DFT results

* WRh3 in P63/mmc, (10-10) surface, 9.4 Å film: DFT-PBEsol density of electronic states g(E) within roughly 0.2 eV on either side of the Fermi level 0.977 states/eV per atom
* TaMo4S10 in Cm: rVV10 density of electronic states g(E) within roughly 0.4 eV on either side of the Fermi level 0.257 states/eV per atom
* ZrTiCoPd in P4mm, (110) surface, 6.3 Å film: HISS density of electronic states g(E) within roughly 0.2 eV on either side of the Fermi level 0.597 states/eV per atom
* Cl2 Hg1 O2 Pb2(110) surface in C2/m, No. 12, 7.3 Å film: DFT-PBEsol surface energy σ 0.31 J m-2
* Ag1 Ga1 Te2(010) surface in P2_1/c, No. 14, 4.1 Å film: DFT-HSE06 calculated energy gap 2.63 eV [measured: bulk Ag1 Ga1 Te2 (I-42d): band gap 1.32 eV]
* Al3 As5 B1 In1(11-20) surface in R3m, No. 160, 5.9 Å film: DFT-r2SCAN surface energy σ 0.59 J m-2
* Ag12 Al1 Mg3 in P4/mmm, No. 123, neutral magnesium-on-silver antisite defect (MgAg) (site 4 of 5), 32-atom cell, from the pure elements: MACE-MPA-0 (machine-learned potential) E_form -0.15 eV
* Au1 Ba1 Te3 Y1 in Cmcm, No. 63: DFT-HSE06 calculated energy gap 1.25 eV
* Po3 Rb2 in Cc, No. 9, neutral rubidium vacancy defect (VRb) (site 2 of 2), 30-atom cell: DFT-HSE06 (remark: doubtful) calculated largest spacing between adjacent energy levels near the Fermi level 0.493 eV, calculated HOMO-LUMO gap 0.000 eV
* Cu2 Ga1 Ti1(110) surface in Fm-3m, No. 225, 6.3 Å film: DFT-PBEsol E_vac − E_F 4.63 eV
* Co5 Cu2(11-20) surface in R-3m, No. 166, 6.2 Å film: MEAM (force field) surface energy σ 1.91 J m-2
* Ag7 Rh1 in Fm-3m, No. 225: DFT (LDA) density of electronic states g(E) within roughly 0.4 eV on either side of the Fermi level 0.491 states/eV per atom